Simulation summary

Hf4N5Nb [No. 139] / PBE (remark: doubtful) / density of states within about 0.2 eV of the Fermi energy 0.340 states/eV per atom
Cl2Ti [No. 164], external pressure of 1.5 GPa / optB88-vdW / density of states within about 0.2 eV of the Fermi energy 0.669 states/eV per atom
B2 AlNi / WC / density of states within about 0.2 eV of the Fermi energy 0.412 states/eV per atom / mean Fermi velocity ⟨v_F⟩ 7.048 10⁵ m/s
LaO3V [No. 167] / r2SCAN / density of states within about 0.2 eV of the Fermi energy 0.534 states/eV per atom / spin polarization near the Fermi level 100 % / largest on-site spin moment 1.808 Bohr magnetons [measured: LaO3V (distorted perovskite, Pnma): ordered moment = 1.3 μB (for V, neutron scattering)]